r²SCAN, of the electrons alone, at long wavelengths predicts that monoclinic Rb2Zn2O3 (P2_1/c, #14) has a birefringence of 0.021 and a n of 1.940. HSE06, of the electrons alone, at long wavelengths predicts that tetragonal Zr3SiO8 (I-42m, #121) has a birefringence of 0.059 and a n of 2.085. r²SCANh, of the electrons alone, at long wavelengths gives α-Ga2O3 a birefringence of 0.029 and a n of 1.956. In experiments on Ga2O3 (R-3c), the refractive index is 2.01 (film, 269 nm, at 633 nm, spectroscopic ellipsometry). r²SCAN, of the electrons alone, at long wavelengths gives Y3GaO6 (Cmc21) a birefringence of 0.039 and a n of 1.962. HSEsol, of the electrons alone, at long wavelengths gives Tl3NbSe4 (I-43m) a birefringence of 0.000 and a n of 2.770. r²SCAN, of the electrons alone, at long wavelengths predicts that monoclinic Cu2ZnSiSe2S2 (C2, #5) has a birefringence of 0.093 and a n of 2.734. r²SCAN, of the electrons alone, at long wavelengths gives rhombohedral Li2ZrTeO6 (R3, #146) a birefringence of 0.041 and a n of 1.992. r²SCAN, of the electrons alone, at long wavelengths predicts that Ca4Al6O13 (I-43m) has a birefringence of 0.000 and a n of 1.612. r²SCANh, of the electrons alone, at long wavelengths predicts that tetragonal AgZn2InTe4 (I-42m, #121) has a birefringence of 0.019 and a n of 2.825. HSE06, on the structure from r²SCAN+rVV10, of the electrons alone, at long wavelengths gives MnGa2Se4 (I-4) a birefringence of 0.029 and a n of 2.495. r²SCAN, of the electrons alone, at long wavelengths gives B-type Sc2O3 (C2/m) a birefringence of 0.052 and a n of 2.151. In the lab, Sc2O3 (cubic, Ia-3) shows a refractive index of 1.964. HSEsol, of the electrons alone, at long wavelengths predicts that K2CuNbS4 (Fddd) has a birefringence of 0.347 and a n of 2.036. r²SCAN, of the electrons alone, at long wavelengths gives monoclinic double perovskite Sr2DyTaO6 a birefringence of 0.010 and a n of 2.016. r²SCANh, of the electrons alone, at long wavelengths gives tetragonal Ca2TiO4 (P4_122, #91) a birefringence of 0.004 and a n of 1.929. HSE06, on the structure from r²SCAN, of the electrons alone, at long wavelengths gives CaFeOSe (Pnma) a birefringence of 0.136 and a n of 2.215. r²SCANh, of the electrons alone, at long wavelengths predicts that tetragonal BaSr3Zr4O12 (I4mm, #107) has a birefringence of 0.007 and a n of 2.023.